Simulation summary

Rh₂S₃ (dirhodium trisulfide) (space group R-3c, No. 167), at 3 GPa by DFT-PBE → unit-cell parameter a 5.970 Å, c lattice constant 15.72 Å, crystallographic density Dx 6.201 g/cm3, ⟨dNN⟩ 2.341 Å, shortest center-to-vertex distance in the S coordination polyhedron 2.341 Å, distance from sulfur to the furthest atom in its first coordination sphere 2.387 Å; vs experiment: Rh2S3 (orthorhombic, Pbcn) at ambient pressure: density = 6.4 g/cm³
CoNi2Cu2 (space group R-3m) by DFT-PBEsol → unit-cell parameter a 2.471 Å, c lattice constant 30.43 Å, crystallographic density Dx 9.391 g/cm3, ⟨dNN⟩ 2.449 Å, shortest center-to-vertex distance in the Cu coordination polyhedron 2.471 Å, distance from copper to the furthest atom in its first coordination sphere 2.529 Å
Ag₁₂Sn₃Sb (silver tin antimonide) (space group Pmm2, No. 25) by DFT-r2SCAN → unit-cell parameter a 4.810 Å, cell length b 6.056 Å, c lattice constant 10.43 Å, crystallographic density Dx 9.689 g/cm3, ⟨dNN⟩ 2.953 Å, shortest center-to-vertex distance in the Sn coordination polyhedron 2.958 Å
ordered Hf₀.₂₅Zr₀.₇₅C (space group P4/mmm, No. 123), -1% biaxial strain in the (001) plane by DFT-PBEsol → unit-cell parameter a 3.258 Å, c lattice constant 9.350 Å, crystallographic density Dx 8.367 g/cm3, ⟨dNN⟩ 2.304 Å, shortest center-to-vertex distance in the C coordination polyhedron 2.304 Å, distance from carbon to the furthest atom in its first coordination sphere 2.356 Å
Rb3MgNi2F9 (space group P63/mmc) by PBE+U → unit-cell parameter a 5.916 Å, c lattice constant 14.48 Å
α-Ga₄GeO₈, at 6 GPa by DFT-PBE → unit-cell parameter a 12.11 Å, cell length b 3.030 Å, c lattice constant 9.464 Å, crystallographic density Dx 5.618 g/cm3, ⟨dNN⟩ 1.858 Å, shortest center-to-vertex distance in the Ga coordination polyhedron 1.829 Å; vs experiment: Ga4GeO8 (C2/m): a = 12.169, b = 3.005, c = 9.414 Å (diffraction, on the paper's own axes)
Ba₄VOs₂O₁₂ (barium vanadium osmium oxide) (space group R-3m, No. 166) by PBE+U → unit-cell parameter a 5.723 Å, c lattice constant 28.02 Å
NaSnP (sodium tin phosphide) (space group P6₃mc, No. 186) by DFT-PBEsol → unit-cell parameter a 3.868 Å, c lattice constant 11.64 Å, crystallographic density Dx 3.803 g/cm3, ⟨dNN⟩ 2.711 Å; vs experiment: a = 3.882, c = 11.68 Å (298 K, powder XRD)